Simulation summary

Compound & Space group & System & Theory & Remark & Result & experimental value \\
\hline
La2O6PbSn & R-3, no. 148 & - & HSEsol & - & computed smallest direct gap 3.953 eV & - \\
O2Si & I41/amd, no. 141 & (100) in-plane biaxial strain of +4.5% & HSE06@PBE & - & computed smallest direct gap 7.638 eV & unstrained O2Si (P42/mnm): optical gap = 8.75 eV (single crystal, 290 K, optical absorption threshold) \\
Mo4S7Se & P3m1 & -4.5% biaxial strain in the (0001) plane & HSE06@PBE & - & computed band gap Eg 1.28 eV & - \\
2H-BaMnO3 & P63/mmc & - & GGA-PBE & not the ground state & largest on-site spin moment 2.450 Bohr magnetons & ordered moment = 1.31 μB (for Mn, 1.7 K, neutron powder diffraction) \\
AlGa2N3 & P63mc, no. 186 & - & GW (G0W0 from PBEsol) & - & computed band gap Eg 3.86 eV & AlGa2N3 (alloy, P63mc): band gap = 4.09 eV (film, photoluminescence peak) \\
AsK4PZn & R3m, no. 160 & - & GGA-PBE & - & electron band mass 0.25 m₀ & - \\
Cd2SeTe & R3m & - & SevenNet-l3i5 (machine-learned potential) & - & volume 33.1 A^3/atom & - \\
TiSb & P63/mmc & - & GGA-PBE & - & volume 21.8 A^3/atom & - \\
EuGeN2 & P3m1, no. 156 & (0001) in-plane biaxial strain of -2% & PET-OMat-S (machine-learned potential) & - & E_strain 2.602 meV atom⁻¹; mean biaxial stress (tension positive) -1.356 GPa & - \\
Fe2ReSi & Fm-3m, no. 225 & - & GGA-PBE & - & DOS near EF (about ±0.2 eV) 0.697 states/eV per atom; average Fermi velocity 3.008 10⁵ m/s; spin polarization near EF 66.36 %; largest on-site spin moment 1.250 Bohr magnetons & - \\
Li2O6TaV & R-3, no. 148 & at the lattice parameters of Li2TaPO6 & GGA-PBE & - & electron band mass 0.66 m₀ & - \\
Pt3Ni3Pb2 & P-4m2 & - & PET-OMat-S (machine-learned potential) & - & elastic tensor component C44 47.25 GPa & - \\